DFT results

ZrHf2IrSi4 [Pm] was studied in DFT (PBE), where its density of states within about 0.2 eV of the Fermi energy equals 0.366 states/eV per atom. Within DFT-LDA, TiCoNiSi₆ [I4mm] (+4.5% uniaxial strain along [100]) (remark: doubtful: the k-mesh, or the interpolation on it, may be too coarse) is found to have a density of states within about 0.2 eV of the Fermi energy of 0.367 states/eV per atom. Within DFT (PBEsol), Mn₃Rh₃Sn₂ [P4mm] is found to have a density of states within about 0.2 eV of the Fermi energy of 1.011 states/eV per atom, a spin polarization around the Fermi energy of 1.78 % and a maximum local spin moment of 2.973 μ_B. Within r2SCAN meta-GGA, RuPd₂Pt₃Si₃ [Amm2] is found to have a density of states within about 0.2 eV of the Fermi energy of 0.421 states/eV per atom. Within DFT-LDA, Co2RuPtCu4 [P4mm] is found to have a density of states within about 0.2 eV of the Fermi energy of 0.801 states/eV per atom, a spin polarization around the Fermi energy of -18.95 % and a maximum local spin moment of 1.594 μ_B. Within r2SCAN meta-GGA, stannite Cu₂MnSnS₄ is found to have a density of states within about 0.2 eV of the Fermi energy of 0.030 states/eV per atom, a spin polarization around the Fermi energy of 17.25 % and a maximum local spin moment of 4.297 μ_B. In experiments on Cu2MnSnS4 (I-42m), the ordered moment is 4.28 μB (for Mn, at 2 K, by neutron diffraction, on a single crystal). NaAs [P4/mmm] was studied in DFT (PBE), where its density of states within about 0.2 eV of the Fermi energy equals 0.318 states/eV per atom and its average band velocity magnitude at E_F equals 10.60 10⁵ m/s. Heusler TiCo₂Sn [Fm3̄m] was studied in DFT-LDA (remark: doubtful), where its density of states within about 0.2 eV of the Fermi energy equals 0.885 states/eV per atom and its spin polarization around the Fermi energy equals -10.19 %. Ba₂SrIrO₆ [Fm3̄m] (-2% uniaxial strain along [001]) was studied in DFT (PBEsol) (remark: not the ground state; doubtful), where its density of states within about 0.2 eV of the Fermi energy equals 0.878 states/eV per atom and its spin polarization around the Fermi energy equals 26.18 %. CoCu [P3m1] (+1% biaxial strain in the (0001) plane) was studied in DFT (PBE), where its density of states within about 0.2 eV of the Fermi energy equals 0.733 states/eV per atom, its spin polarization around the Fermi energy equals -53.70 %, its maximum local spin moment equals 1.698 μ_B, its strain energy per atom equals 2.229 meV atom⁻¹ and its mean biaxial stress (tension positive) equals 3.571 GPa. Within WC, YAu2Tl [Fm-3m] (at 1 GPa) is found to have a density of states within about 0.2 eV of the Fermi energy of 0.444 states/eV per atom and an average band velocity magnitude at E_F of 8.534 10⁵ m/s. Within DFT-LDA, CaMn₃Te₄ [P3̄m1] (remark: not the ground state) is found to have a density of states within about 0.2 eV of the Fermi energy of 0.740 states/eV per atom, a spin polarization around the Fermi energy of 8.15 % and a maximum local spin moment of 3.892 μ_B.